Simulation summary

We ran r2SCAN+rVV10 on rhombohedral CuLiO₂ [R-3m] and found that its energy above the lowest-energy combination of other phases is 15 meV/atom.
When rhombohedral GaTl₃F₆ [R-3] is calculated with DFT (PBE), the theoretical band gap is 4.03 eV.
When triclinic RbSbAsF₇ [P1] is calculated with r2SCAN+D3, the density ρ is 3.96 g/cm³.
In experiments on MgSiP2 (I-42d), the volume is 20.65 Å³/atom (diffraction). When chalcopyrite magnesium silicon phosphide is calculated with r2SCAN meta-GGA, the volume is 20.9 A^3/atom.
We ran DFT (PBE) on D022 niobium trialuminide [I4/mmm] and found that its E_form is -0.42 eV atom⁻¹.
Experiment gives WO2Cl2 (phase not stated) a density of 4.67 g/cm³. When orthorhombic WO₂Cl₂ (tungsten dichloride dioxide) [Fmm2] (NSP calculation) is calculated with r2SCAN+rVV10, the density ρ is 4.62 g/cm³ and the cohesive energy Ec is 5.16 eV atom⁻¹.
When tetragonal KOH·2H₂O [I4mm] is calculated with r2SCAN+rVV10, the density ρ is 1.97 g/cm³, the energy above the lowest-energy combination of other phases is 20 meV/atom and the cohesive energy Ec is 3.59 eV atom⁻¹.
When hexagonal Zn₃PtPdNa [P6/mmm] is calculated with r2SCAN meta-GGA, the K0 is 90 GPa.